YNbO4 (P2/c) by PET-OMat-S+D3(BJ) (machine-learned potential) => cell volume per atom 12.4 Å3/atom; vs observed: YNbO4 (C2/c): volume = 12.36 Å³/atom (diffraction)
ordered In0.75Ga0.25Se (P3m1), under biaxial strain of +0.5% in the (11-20) plane by MACE-MPA-0+D3(BJ) (machine-learned potential) => cell volume per atom 29.2 Å3/atom
TiCoAgAl (P4mm) by EAM (force field) (remark: doubtful: it relaxed to a cell whose proportions differ from the given one's by over 8%) => cell volume per atom 15.7 Å3/atom
In4TeSe2S (P3m1) by PBE+D3(BJ) => cell volume per atom 30.1 Å3/atom
ordered Zr0.75Ti0.25O2 (Amm2) by PBEsol => cell volume per atom 10.8 Å3/atom
ordered Ge0.25Si0.75O2 (P312) by SevenNet-l3i5 (machine-learned potential) => cell volume per atom 16.7 Å3/atom
WSe2 (Pa-3) by GFN1-xTB (tight binding) => cell volume per atom 19.3 Å3/atom; vs observed: WSe2 (P63/mmc): volume = 20.15 Å³/atom (diffraction)
Zr6TiGeO16 (C2), -2.4% biaxial strain in the (001) plane by PBE => cell volume per atom 11.2 Å3/atom
TiPtSi (Pnma), +2.4% biaxial strain in the (100) plane by MACE-MPA-0 (machine-learned potential) => cell volume per atom 15.4 Å3/atom
GaHF (F-43m), at a pressure of 12 GPa by r2SCAN => cell volume per atom 10.1 Å3/atom
strontium chromium phosphide (SrCr9P5) (P6_3/mmc) by PBE => cell volume per atom 14.0 Å3/atom
HfTi2GeO8 (Pmmm) by PBEsol => cell volume per atom 10.8 Å3/atom